NaLuS2 [R-3m, rhombohedral]
functional: vdW-DF-cx
unit-cell edge length a: 3.864 Å
unit-cell edge length c: 19.848 Å
lab value: a = 3.887, c = 19.706 Å (diffraction)

post-perovskite CaPtO3
functional: revTPSS
cell volume per atom: 11.5 Å^3/atom
lab value: volume = 11.40 Å³/atom (diffraction)

ZrSiS [P4/nmm, tetragonal]
functional: r2SCAN
unit-cell edge length a: 3.549 Å
unit-cell edge length c: 8.145 Å
lab value: a = 3.544, c = 8.055 Å (tetragonal layered, powder XRD)

PbF2 [Fm-3m]
functional: BLYP
TO phonon frequency at Γ: 88.2 1/cm
lab value: zone-centre TO phonon = 102 cm⁻¹ (fluorite, infrared-active F1u mode)